Crystal & Space group & Case & experiment & Functional & Remark & Result \\
\hline
Hf2TiGe2 & P4/mbm, #127 & - & - & PBEsol & - & mean atomic volume 17.5 Å³ per atom \\
ScCuOS & P4/nmm & (100) surface, 10.8 Å film & - & LDA & doubtful: the cells may differ in a second way, such as a distortion that only some of them made, so their differences needn't come from the stated change & theoretical energy band gap 1.57 eV \\
PtSSe & - & two-dimensional (2D) nanosheet & - & BLYP & - & E_vac − E_CBM 4.22 eV \\
aluminium orthovanadate & F-43m, #216 & sulfur atom occupying an oxygen lattice site (S_O), 1/16 substitution & - & PBEsol & - & a 7.822 angstrom; average distance from the dopant site to its 2 nearest neighbors 2.212 angstrom; ΔV/V (per-atom volumes) -5.279 % \\
Mo2SSe2Te & - & two-dimensional (2D) nanosheet & - & HSE06 & - & theoretical largest gap near E_F 1.903 eV; theoretical occupied-unoccupied gap 1.903 eV \\
Hf2ZrNbN4(11-20) slab & P-6m2, #187 & t_film = 4.6 Å & - & PBEsol & - & work function Φ 3.77 eV \\
Nb4MoCN4 & P3m1, #156 & tantalum atom occupying a niobium lattice site (TaNb) (site 2 of 4), 1/16 substitution & - & PBEsol & - & density of states N(E) averaged over approximately E_F ± 0.4 eV 0.191 states/eV per atom \\
Be3Zn3SiGe5As12 & C2, #5 & - & - & PET-MAD-S 1.6 (machine-learned potential) & - & mean atomic volume 21.1 Å³ per atom \\
Pt2Co3NiCu2Ru8 & I4mm, #107 & - & - & r2SCAN & doubtful: the cell isn't fully relaxed & ΔE_f 0.22 eV atom⁻¹ \\
CdZn5S2Se4 & P1 & - & - & PBEsol & - & theoretical largest gap near E_F 1.216 eV; theoretical occupied-unoccupied gap 1.216 eV \\
AlB2PAs2 & Imm2, #44 & - & - & WC & - & theoretical energy band gap 0.57 eV \\
V2MoSi & Ama2 & - & - & PET-MAD-S 1.6 (machine-learned potential) & - & B_0 217 GPa \\
KCdCO3F & P-6c2, #188 & neutral fluorine monovacancy (VF), periodic cell with 42 atoms & undoped KCdCO3F (P-6m2): optical gap 5.11 eV (powder, diffuse reflectance) & GW (G₀W₀@HSE06) & - & theoretical largest gap near E_F 2.607 eV; theoretical occupied-unoccupied gap 2.435 eV \\
La6Ge2AsTe3 & P-1, #2 & - & - & r2SCAN & - & a 4.488 angstrom; length of lattice vector b 9.102 angstrom; unit cell dimension c 10.15 angstrom \\
Ti2SiSb3 & P-4m2 & Bi substituting for Sb (9-fold site), 1 in 12 & - & LDA & doubtful: it includes the strain energy of another functional's geometry & substitution energy 0.45 eV \\
RbO4Br & Pnma, #62 & - & - & HSE06 & - & theoretical smallest direct gap 5.979 eV \\
Na2SrCoO4(100) slab & I-4, #82 & t_film = 8.5 Å & - & r2SCAN+rVV10 & - & theoretical energy band gap 0.18 eV \\
Sr2Cu2BiSb & C2/m, #12 & - & - & r2SCAN & - & B_0 50 GPa \\
Y6AuSe5 & C2/m, #12 & phosphorus atom occupying a selenium lattice site (PSe) (site 3 of 3), 6.67% P doping & - & r2SCAN & - & density of states N(E) averaged over approximately E_F ± 0.4 eV 0.368 states/eV per atom \\
Y5AgZn2 & Fmmm, #69 & - & - & r2SCAN+SOC & - & density of states N(E) averaged over approximately E_F ± 0.4 eV 1.041 states/eV per atom \\
Rh3Cu & I4/mmm, #139 & nickel atom occupying a copper lattice site (NiCu), 1/8 substitution & - & r2SCAN & - & substitution energy 0.11 eV \\
RhNiP(100) slab & P4/nmm, #129 & t_film = 5.2 Å & - & PBEsol+DMFT & - & long-time d-shell moment in the paramagnet (maximum over sites) 0.076 μ_B; largest instantaneous d-shell magnetic moment 1.200 μ_B \\
zircon scandium orthovanadate & - & lanthanum atom occupying a vanadium lattice site (La_V), 12.5% La doping & undoped ScVO4 (I41/amd): optical gap 3.49 eV (77 K, lowest band of the luminescence excitation spectrum) & r2SCAN+D3(BJ) & - & theoretical largest gap near E_F 2.579 eV; theoretical occupied-unoccupied gap 0.413 eV \\
CaHfAg2Sb4 & P4mm & neutral Sb vacancy (next to 2 Ca, 2 Hf and 6 Sb), 32-atom cell & - & PBEsol & - & average displacement of first-nearest-neighbor atoms away from the defect site -0.057 angstrom; largest atomic shift in the host crystal 0.173 angstrom \\
Ir6Pt4NiPd & P-1 & - & - & MS0 & doubtful: it includes the strain energy of another functional's geometry & mixing enthalpy with respect to C2/m Ir3Pt2Ni and C2/m Ir3Pt2Pd 1.907 meV per atom \\
In2Ga2BAs5 & Cm & - & - & optPBE-vdW & - & theoretical occupied-unoccupied gap 0.053 eV \\
V6CrGa & Pm-3, #200 & - & - & r2SCAN & - & density of states N(E) averaged over approximately E_F ± 0.4 eV 1.018 states/eV per atom; isotropic shear modulus μ (Hill approximation) 80.41 GPa; Young's modulus E in the Hill approximation 212.5 GPa; c11 324.0 GPa; c12 135.3 GPa; c44 72.28 GPa \\
tellurium & Pm-3m, #221 & substitutional indium (InTe), 1/64 substitution & - & r2SCAN & doubtful: the k-mesh, or the interpolation on it, may be too coarse & average distance from the dopant site to its 6 nearest neighbors 3.036 angstrom \\
La2Pd4As3P & P-4m2, #115 & silver atom occupying a palladium lattice site (AgPd) (site 1 of 3), 1/16 substitution & - & HSE06 & - & density of states N(E) averaged over approximately E_F ± 0.4 eV 0.268 states/eV per atom \\
CaMgLaAg & P4mm & (110) surface, 8.0 Å film & - & HSE06 & - & theoretical energy band gap 0.00 eV \\
BaCa2P2(10-11) slab & P-3m1, #164 & t_film = 7.2 Å & - & optB88-vdW & - & E_vac − E_CBM 1.83 eV \\
CoSn & - & (10-10) slab, ca. 10 Å thick, outermost tin exchanged for silicon & - & PBEsol & - & theoretical energy band gap 0.00 eV \\